First-principles data

Within r2SCAN, SnPb3Ge2Si2 [C2] is found to have a volume of 30 Å³/atom.
Si3C [P-3m1] was studied in MEAM (force field), where its volume equals 15 Å³/atom.
La3Bi2Te [Immm, no. 71] was studied in PBEsol, where its volume equals 34 Å³/atom.
Within r²SCAN+rVV10, Sn2Ge3SeTe4 [R3m, no. 160] is found to have a volume of 28 Å³/atom.
InAl3P3As [Pmm2, no. 25] was studied in LDA, where its volume equals 22 Å³/atom.
Within r²SCAN-L, Al3NPAs [Imm2, no. 44] is found to have a volume of 17 Å³/atom.
Li2YSbTe2Se2 [P2/m, no. 10] was studied in PBEsol, where its volume equals 25 Å³/atom.
Within LDA, ReB2-type RuB2 [P63/mmc] is found to have a volume of 9 Å³/atom. Measurements on RuB2 (Pmmn) find a volume of 8.97 Å³/atom (diffraction).